DFT results

crystal  space group  case  measured  theory  remark  result
(010)-oriented Zn5Au surface  P2_1/m  8.0 Å thick film  -  PBEsol  -  specific surface energy 1.07 J m-2
Cu2SiTe3  Fdd2  (010) surface, 18.7 Å film  -  HSE06  -  computed minimum direct energy gap 0.954 eV
HfTa5N6  P-3m1  C substituting for N (site 3 of 3), 1 in 24  -  HSE06  -  ΔE_sub 1.20 eV
Pt2SnS2Se4  P3m1  neutral S on the Pt site (next to 6 Se), 36-atom supercell  -  HSE12  -  computed largest eigenvalue gap in the neighborhood of the Fermi level 0.489 eV; computed E_gap (HOMO-LUMO) 0.489 eV
avogadrite (KBF4)  -  (010) surface plane, 8.2 Å thick film  -  PBEsol  -  valence band maximum below the vacuum level 8.74 eV
(11-20)-oriented Al2In3N2P3 surface  R3m  3.8 Å thick film  -  HSE12  -  computed bandgap energy 3.10 eV
BiSnCsI6  P-31c  -  -  HSE06  -  computed bandgap energy 2.86 eV
V2SeS3N6Cl4  P1  -  -  r2SCAN+D3(BJ)  doubtful  enthalpy of formation -0.39 eV per atom
CrRbI3  C2/m  -  -  HSE06  -  computed bandgap energy 2.08 eV
Ga2Se3  I4_1md  neutral Se monovacancy (3-fold site), supercell size: 40 atoms, chemical potential limit: Ga-rich  -  PBEsol  -  formation energy E_f 1.03 eV
Ta2VPd9  P4/mmm  -  -  vdW-DF2  not the ground state  D(E) averaged from about 0.4 eV below to about 0.4 eV above EF 0.898 states/eV per atom; spin polarisation near the Fermi level 42.82 %; largest local magnetic moment (spin contribution) 2.187 Bohr magnetons
(100)-oriented NiCuLaGe2 surface  P4/nmm  8.4 Å thick film  -  MACE-MPA-0 (machine-learned potential)  -  specific surface energy 1.15 J m-2
(010)-oriented W3Ti surface  Immm  6.6 Å thick film  -  HSEsol  -  D(E) averaged from about 0.2 eV below to about 0.2 eV above EF 0.834 states/eV per atom
ZrTiNbN3  C2/c  -  -  PBEsol+DMFT  -  computed bandgap energy 0.00 eV
(001)-oriented Nb2Hf2C3 surface  C2/m  5.3 Å thick film  -  PBEsol  -  work function Φ 3.68 eV
WTa2ZrC4  -  film, in (11-20) orientation,, thickness of about 8 Å, with substitution of the outermost Ta by Nb  -  r²SCAN  -  computed bandgap energy 0.00 eV
GaNi2P  -  film, in (010) orientation,, thickness t ≈ 8 Å (ordered-cell indices)  -  r²SCAN  -  work function Φ 4.87 eV
Rb2GeClBr3  Immm  (100) surface, 7.8 Å film  -  r²SCAN  -  electron affinity χ 3.10 eV
Bi2Se3  Cm  -  Bi2Se3 (rhombohedral alpha, R-3m): band gap = 0.35 eV  HSE06+D3(BJ)  -  computed bandgap energy 0.69 eV
Cd4MnS5  I-4  -  -  r²SCAN  -  unit-cell edge length a 9.197 Å; length of lattice vector c 5.818 Å
WNbTa6C8  Immm  neutral Ta monovacancy (site 3 of 3), 32-atom supercell  -  r²SCAN  -  average outward displacement of the defect's nearest neighbors 0.015 Å; displacement d_max of the most displaced host atom 0.079 Å
Al5InN4P2  Cm  Fe on the Al site (site 3 of 5), 1 of 15 replaced  -  r²SCAN  -  D(E) averaged from about 0.4 eV below to about 0.4 eV above EF 0.080 states/eV per atom; spin polarisation near the Fermi level -34.64 %; total spin magnetic moment of the cell 3.573 Bohr magnetons; largest local magnetic moment (spin contribution) 3.312 Bohr magnetons
FeNi2W  P4/mmm  -  -  PBEsol  -  density 12.99 g/cc; average nearest-neighbor distance 2.468 Å; mean nearest-neighbour (NN) distance of iron for a coordination number of 12 2.530 Å; mean nearest-neighbour (NN) distance of nickel for a coordination number of 12 2.530 Å
(11-20)-oriented BeRb4P2 surface  R-3m  14.4 Å thick film  -  HSE06  -  electron affinity χ 1.77 eV